DFT results

crystal	symmetry	case	functional	result	measured
ZrHfSe2Te2	#10	-1.5% uniaxial deformation along [100]	r2SCAN+rVV10	cell length a 6.492 Å; lattice parameter b 3.882 Å; lattice parameter c 6.694 Å; density 6.729 g/cm³; mean nearest-neighbour distance 2.744 Å; minimum distance from Zr to its nearest neighbors 2.702 Å	-
Ga2Al5As4Sb3	#160	-	DFT (r2SCAN)	cell length a 4.164 Å; lattice parameter c 71.43 Å; density 4.362 g/cm³; mean nearest-neighbour distance 2.510 Å	-
C4H7BrClNS2	#9	at 1 GPa	HSE06+D3	cell length a 14.57 Å; lattice parameter b 5.547 Å; lattice parameter c 11.84 Å; density 2.085 g/cm³; mean nearest-neighbour distance 1.359 Å; minimum distance from H to its nearest neighbors 1.085 Å	-
perovskite strontium ferrate(IV)	-	biaxially strained by +2% in the (111) plane	DFT (r2SCAN)	cell length a 3.872 Å; density 5.481 g/cm³; mean nearest-neighbour distance 2.091 Å; minimum distance from Fe to its nearest neighbors 1.936 Å; longest Fe–X distance (X = first-shell neighbor) 1.936 Å; strain perpendicular to the (111) plane -1.073 %	unstrained SrFeO3 (cubic perovskite, Pm-3m): a = 3.851 Å; unstrained SrFeO3 (perovskite, Pm-3m): density = 5.488 g/cm³ (from unit-cell volume)